Formula & Space group & lab value & Method & Remark & Volume [Å3/atom] \\
\hline
Ru5Si3 & Pbam & - & DFT (LDA) & - & 12.6 \\
Tl$_{2}$Ga$_{2}$Se$_{2}$TeS & Fmm2, no. 42 & - & PET-OMAD-S (machine-learned potential) & - & 26.0 \\
NiAl$_{4}$ & R$\bar{3}$m, no. 166 & - & EAM (force field) & doubtful: it relaxed to a cell whose proportions differ from the given one's by over 8% & 15.6 \\
Sb4Se3Te3 & C2/m & - & PET-OMat-S+D3(BJ) (machine-learned potential) & - & 29.0 \\
HfVO$_{4}$ & P$\bar{4}$2$_{1}$m, no. 113 & - & MACE-MPA-0 (machine-learned potential) & - & 11.5 \\
PdNiSi$_{2}$ & Pmc2$_{1}$, no. 26 & - & DFT-r2SCAN & - & 13.3 \\
spinel CdAl$_{2}$O$_{4}$ & - & - & MACE-MPA-0+D3(BJ) (machine-learned potential) & - & 10.6 \\
PbMgSe$_{2}$ & R$\bar{3}$m, no. 166 & - & DFT-r2SCAN & - & 24.9 \\
Sc$_{2}$InAlGaN$_{5}$ & Imm2, no. 44 & - & SevenNet-0 (machine-learned potential) & - & 10.9 \\
TeO$_{2}$ & P4$_{3}$2$_{1}$2, no. 96 & volume 14.66 Å³/atom (diffraction) & MACE-MPA-0 (machine-learned potential) & - & 16.1 \\
TiVSi$_{4}$ & Amm2, no. 38 & - & SevenNet-0 (machine-learned potential) & - & 13.6 \\
WAsBr & Pm & - & rev-vdW-DF2 & - & 21.3 \\